Calculated properties

compound, symmetry, case, method, remark, volume [Å³ per atom], expt.
tetragonal Zr-Mo compound Zr5Mo2, I4/mmm, -, DFT (r2SCAN), -, 20.6, -
ScZrMn4, F-43m, -, DFT (r2SCAN), "doubtful: the cells may be in different spin or electronic states, so their differences needn't come from the stated change", 17.6, -
Ga6Se5S, Cm, -, PET-OMat-S+D3(BJ) (machine-learned potential), -, 24.1, -
Zr2CoSi2, C2/m, -, HISS, -, 15.6, -
tetragonal Pb4CdS3Se2, I4mm, +2.25% (110) biaxial strain, hybrid DFT (HSE06), -, 27.8, -
cubic perovskite RbMgCl3, -, -0.5% (110) biaxial strain, DFT-PBEsol, -, 24.4, unstrained RbMgCl3 (P63/mmc): volume = 25.54 Å³/atom (diffraction)
Ruddlesden-Popper Ba2ZrO4, -, at p = 12 GPa, SOGGA, -, 15.2, Ba2ZrO4 (I4/mmm) at ambient pressure: volume = 17.16 Å³/atom (diffraction)
rhombohedral CsSnF3 (cesium tin fluoride), R3c, -, SevenNet-0 (machine-learned potential), -, 23.9, "CsSnF3 (P21/c): volume = 22.72 Å³/atom (296 K, diffraction)"
monoclinic Ta-Pt compound Ta4Pt, C2/m, -, SG4, -, 17.0, -
monoclinic Zr2C (zirconium carbide), C2/m, -, DFT-PBEsol, -, 16.8, -
trigonal ZrMoSe3Te, P3m1, at p = 4 GPa, rVV10, -, 22.7, -
monoclinic V-Ta-Nb compound VTa2Nb2, C2/m, -, r2SCAN+SOC, -, 17.1, -
rhombohedral ordered Hg0.4Cd0.6S, R3m, -, r2SCAN+D4, -, 25.4, -
monoclinic Ni-Bi compound NiBi2, C2/m, -, SG4, -, 22.8, -
orthorhombic WNb2CN2, Amm2, -, AM05, -, 10.6, -
triclinic LiO8 (lithium oxide), P-1, -, HSE06+D3(BJ), -, 10.4, -
tetragonal Nb-Pt compound Nb2Pt, I4/mcm, at p = 6 GPa, hybrid DFT (HSE06), -, 17.1, -
orthorhombic BaMgS2 (barium magnesium sulfide), Pnma, -, PET-OMAD-S (machine-learned potential), -, 25.4, -
tetragonal Sc-Rh-Zn compound Sc2RhZn, P4/mmm, -, MACE-MPA-0 (machine-learned potential), -, 17.6, -
tetragonal Cu2ZnSnS4 (copper zinc tin sulfide), I-42m, +1.5% axial strain in the [100] direction, DFT (r2SCAN), -, 19.9, "unstrained Cu2ZnSnS4 (I-4): volume = 20.02 Å³/atom (293 K, diffraction)"
zinc-blende MgTe, -, -1% axial strain in the [001] direction, DFT-PBEsol, -, 33.3, unstrained MgTe (P63mc): volume = 32.42 Å³/atom (diffraction)
trigonal ordered WTiS3.5Se0.5, P3m1, +3% (0001) biaxial strain, rVV10, -, 20.4, -
rhombohedral BSiPN4, R3, +4.5% (10-10) biaxial strain, DFT (r2SCAN), -, 12.6, -
hexagonal Y-Cd compound YCd2, P6/mmm, -, DFT (r2SCAN), -, 24.3, YCd2 (P-3m1): volume = 24.09 Å³/atom (diffraction)